DFT results

HSE06 hybrid DFT predicts that hexagonal SrIn5 (P6/mmm, no. 191) has a calculated band-gap energy of 0.00 eV.
TPSS predicts that rhombohedral ordered Al0.4In0.4Ga0.2N (R-3m, no. 166) has a calculated band-gap energy of 1.73 eV.
HISS+SOC gives monoclinic K2YBiS4 (P2/m, no. 10) (+2.25% uniaxial strain along [100], other dimensions held) a calculated band-gap energy of 2.51 eV.
DFT (PBEsol) predicts that HfPtPdCu (I-4m2) has a calculated band-gap energy of 0.00 eV.
HSE06 hybrid DFT predicts that Zr2AuZn (Pmmm) has a calculated band-gap energy of 0.00 eV.
DD-r2SCANH gives trigonal LaSc2LuO6 (P3m1, no. 156) (on the lattice of LaY2LuO6) a calculated band-gap energy of 5.65 eV.
Experiment gives SiP (Cmc21) a band gap of 1.71 eV. evGW0@PBEsol gives rhombohedral SiP (R3m, no. 160) a calculated band-gap energy of 0.82 eV.
When MgO (rock-salt, Fm-3m) is measured, the band gap is 7.8 eV (approximate). DFT-LDA gives rhombohedral MgO (R-3m, no. 166) a calculated band-gap energy of 4.09 eV.